First-principles data

With r²SCAN+U+rVV10, we obtain for Cr₂O₃F in #9 a maximum magnetic moment on an individual atom of 2.13 Bohr magnetons, a magnetic polarization J of 0.98 T, a spin polarization ratio at the Fermi energy (absolute value) of 100 % and an energy by which FM order is favored over the best competing order of 50.7 meV per magnetic atom.
Calculations on KBiO₂ in #15 with r²SCAN+rVV10 yield a crystal density of 6.31 g cm⁻³ and a cohesive energy (E_coh) of 3.84 eV atom⁻¹.
Calculations on KMn₂O₄ in #1 with r²SCAN+U yield a total magnetic moment per atom of 0.00 Bohr magnetons per atom.
With r²SCAN+U, we obtain for Li₄Mn₅O₉ in #12 (remark: the magnetic order is undecided) a total magnetic moment per atom of 1.17 Bohr magnetons per atom.
With r²SCAN+U, we obtain for Ca2VO4 in P-1 a crystal density of 3.86 g cm⁻³ and an E_hull (compound itself excluded from the hull) of 13 meV/atom.
Calculations on Ni₂Ga in #62 (NM calculation) with DFT (PBE) yield a G-modulus of 52 GPa and a Young's modulus of 142 GPa.
Calculations on Th₂(CN₂)N₂ in #2 (NM calculation) with r2SCAN meta-GGA yield a formation enthalpy of -1.43 eV atom⁻¹.
With r2SCAN meta-GGA, we obtain for BiMg₂AlO₆ in #146 a formation enthalpy of -2.34 eV atom⁻¹.
With r2SCAN meta-GGA, we obtain for CsTlSn₂Te₆ in #1 a crystal density of 4.99 g cm⁻³ and a cohesive energy (E_coh) of 2.67 eV atom⁻¹.
With r²SCAN+U, we obtain for SrFe₂F₆ in #70 a crystal density of 3.89 g cm⁻³ and an E_hull (compound itself excluded from the hull) of 55 meV/atom.
Calculations on MgSn2O5 in Cm with DD-r²SCANH with spin-orbit coupling yield an E_g^dir − E_g (DD-r2SCANH) of 0.20 eV.
Calculations on LaSb₂ (lanthanum diantimonide) in #64 with DFT (PBE) yield an average volume per atom of 31.1 A^3/atom.
With r2SCAN meta-GGA, we obtain for LuZrSn in Pnma a G-modulus of 42 GPa and a Young's modulus of 108 GPa.
With r2SCAN meta-GGA, we obtain for MnAlSi in I4mm a crystal density of 5.13 g cm⁻³, an E_hull (compound itself excluded from the hull) of -24 meV/atom and a cohesive energy (E_coh) of 4.12 eV atom⁻¹.
With r2SCAN meta-GGA, we obtain for Sc₃CuAu₂Al₃ in #189 a crystal density of 7.02 g cm⁻³, a cohesive energy (E_coh) of 4.47 eV atom⁻¹ and a DOS(E_F) of 0.31 per eV per atom.
With r2SCAN meta-GGA, we obtain for Li₃BaMg in #5 a formation enthalpy of -0.01 eV atom⁻¹.
With r²SCAN+U, we obtain for Ti₃O₄ in #88 a crystal density of 4.16 g cm⁻³ and an E_hull (compound itself excluded from the hull) of 75 meV/atom.
Calculations on LiBeH3 in Pnma with DFT (PBE) yield a formation enthalpy of -0.12 eV atom⁻¹.
Calculations on Pb₂FeTaO₆ (lead iron tantalate) in #38 with r²SCAN+U yield an average volume per atom of 13.1 A^3/atom.
Calculations on CsRbO in #59 with r²SCAN+rVV10 yield a crystal density of 4.50 g cm⁻³ and a cohesive energy (E_coh) of 2.61 eV atom⁻¹.
Calculations on CoNi₂Ge₃ in #194 with r2SCAN meta-GGA yield a G-modulus of 56 GPa and a Young's modulus of 151 GPa.
Calculations on MnTcBr₆ in #148 with r²SCAN+U+rVV10 yield a maximum magnetic moment on an individual atom of 4.51 Bohr magnetons, a magnetic polarization J of 0.11 T and an energy by which FM order is favored over the best competing order of -52 meV per magnetic atom.
With r2SCAN meta-GGA, we obtain for Gd₂IrTl₂ in #224 a G-modulus of 19 GPa and a Young's modulus of 51 GPa.
Calculations on LiB (lithium monoboride) in #227 with r2SCAN meta-GGA yield a total magnetic moment per atom of 0.00 Bohr magnetons per atom.
With r2SCAN meta-GGA, we obtain for NaScO₂ in #227 an average volume per atom of 11.5 A^3/atom. In the lab, NaScO2 (R-3m) shows a volume of 11.77 Å³/atom (diffraction).
Calculations on CuAlO₂ (cuprous aluminate) in #119 with DFT (PBE) yield an average volume per atom of 12.9 A^3/atom. In the lab, CuAlO2 (R-3m) shows a volume of 10.04 Å³/atom (diffraction).
Calculations on α-manganese dioxide (element: Li) with r²SCAN+U yield an average binding energy of interstitial Li of 3.12 eV atom⁻¹, an average Li intercalation voltage of 3.12 V, a relative volume change on filling with lithium of 7.8 %, a lithium atoms accommodated per host formula unit of 0.5 and an energy of the Li-filled structure relative to competing phases of 58 meV/atom.
Calculations on CaFe₂Co₂B₄ in #81 with r2SCAN meta-GGA yield a maximum magnetic moment on an individual atom of 1.56 Bohr magnetons, a magnetic polarization J of 0.00 T, a spin polarization ratio at the Fermi energy (absolute value) of 0.0 % and an energy by which FM order is favored over the best competing order of -16 meV per magnetic atom.
Calculations on CsCrF₃ in #152 with r²SCAN+rVV10 yield an average volume per atom of 16.1 A^3/atom.
With DFT (PBE), we obtain for Mg₃NiO₄ in #221 a maximum magnetic moment on an individual atom of 1.34 Bohr magnetons, a magnetic polarization J of 0.00 T and an energy by which FM order is favored over the best competing order of -339 meV per magnetic atom.
With r2SCAN meta-GGA, we obtain for diopside (calcium magnesium metasilicate) an average volume per atom of 11.0 A^3/atom. As measured, it has a volume of 10.93 Å³/atom (10 K, diffraction).
Calculations on V₃O₄ in #109 with r²SCAN+U yield an average volume per atom of 10.8 A^3/atom.